DFT results

- Ag2PbSnS2Se2 (C2): LDA computed band gap 0.4 eV
- Ge5SSe3Te (R3m), at 1.5 GPa: HSEsol+SOC computed band gap 0.5 eV
- hexagonal Li3P (P63/mmc), at 3 GPa: HSE06@PBE computed band gap 1.2 eV
- rhombohedral TaS2 (R-3m), +6.75% shear strain between [11-20] and [1-100]: optB86b-vdW computed band gap 0.0 eV
- cubic CoCu4Sn (F-43m): WC (remark: not the ground state) computed band gap 0.0 eV
- WPdNi2 (I-4m2): LDA computed band gap 0.0 eV
- tetragonal YZrIr2Al (I-4m2), -2.4% uniaxial strain along [001]: HSEsol+SOC computed band gap 0.0 eV
- trigonal Ga7AlN4P4 (P3m1): r2SCAN+rVV10 computed band gap 0.0 eV
- cubic ScNiAs (F-43m), -0.5% biaxial strain in the (001) plane: r2SCAN0 computed band gap 1.4 eV
- monoclinic CaTlInBr4 (Cm): HSE06 computed band gap 3.7 eV
- chalcopyrite AgAlS2 (I-42d): DD-RSH-CAM computed band gap 3.7 eV; vs observed: band gap = 3.13 eV (single crystal, room-temperature gap)
- rhombohedral CuCN (R3m): LDA (remark: doubtful: it relaxed to a cell whose proportions differ from the given one's by over 8%) computed band gap 1.7 eV
- tetragonal Zn2Cu (P4/nmm), on the lattice of Ag2Cu: AM05 computed band gap 0.0 eV
- orthorhombic CaAl2PtPb (Fmm2): HSE06 computed band gap 0.0 eV
- chalcopyrite ZnGeP2: evGW@r2SCAN computed band gap 2.1 eV; vs observed: band gap = 2.0 eV (single crystal, absorption edge and electroreflectance)
- rhombohedral W2Mo3 (R-3m): r2SCAN computed band gap 0.0 eV